DFT results

DFT (PBEsol) gives ordered Ga0.5Al0.5As (P-4m2) (+3.6% [100]/[001] shear strain) a mean distance to the nearest neighbour of 2.437 Å, a shortest distance from As to its first shell of neighbours of 2.434 Å and a longest distance from As to its first shell of neighbours of 2.474 Å. DFT (PBEsol) predicts that Nb4C3P (R-3m) has a lowest optical phonon at the zone centre (negative if imaginary) of 102.8 cm⁻¹. MACE-MPA-0 (machine-learned potential) gives In3P2As (I-4m2) a shear modulus (Hill average) of 26.14 GPa, a Young's modulus (Hill average) of 69.01 GPa, an elastic constant C11 of 104.9 GPa, an elastic constant C12 of 33.52 GPa, an elastic constant C13 of 52.73 GPa and an elastic constant C33 of 86.80 GPa. hybrid DFT (HSE06) gives Mg2PbSe2Te (Cmc2_1) a volume of 31.7 Å³ per atom. RS-DDH gives Li2MgBr4 (Cmmm) a calculated band gap of 6.85 eV. SevenNet-0 (machine-learned potential) predicts that Ge3SeSTe (C2/c) has a volume of 23.7 Å³ per atom. DFT (PBEsol) gives FeCo8 (I4/mmm) (+2% uniaxial strain along [110], other dimensions held) a net moment of 1.72 μB per atom. hybrid DFT (HSE06) predicts that tetragonal Cu2CdGeSe4 (biaxial ε∥ = +1%, (001) plane) has a calculated smallest direct gap of 0.784 eV. In the lab, unstrained Cu2CdGeSe4 (tetragonal stannite, I-42m) shows a band gap of 1.2 eV (single crystal, 300 K, optical absorption). SevenNet-0 (machine-learned potential) gives Mg3HgS2Se2 (R3m) an energy of formation of -1.00 eV per atom. optB88-vdW gives WSn2 (Fddd) (remark: doubtful: it includes the strain energy of another functional's geometry) an energy of formation of 0.22 eV per atom. SevenNet-l3i5 (machine-learned potential) predicts that CaTaNO2 (P4/mmm) has a bulk modulus of 201 GPa. WC gives TiVNbN3 (P3m1) a density of states within about 0.2 eV of the Fermi level of 0.558 states/eV per atom. MVS gives coesite (SiO2) (C2/c) a mean electron mass of 0.48 electron masses. As measured, SiO2 (amorphous) has an electron mass of 0.5 m_e (film, tunnelling effective mass, thermally grown thin oxide, Fowler-Nordheim tunnelling). vdW-DF2 gives TaNbN2 (Imm2) a hole mass (harmonic mean over directions) of 0.182 m_e. DFT (PBEsol) predicts that Ta5Nb (P-3m1) (uniaxial [0001] strain of +1.5%, laterally clamped) has a density of states within about 0.2 eV of the Fermi level of 1.306 states/eV per atom, an energy relative to the unstrained cell of 3.531 meV/atom and a uniaxial stress, positive in tension of 4.413 GPa. hybrid DFT (HSE06) gives SrCa3Ir2Ag2N2 (Fmmm) a density of states within about 0.4 eV of the Fermi level of 0.331 states/eV per atom.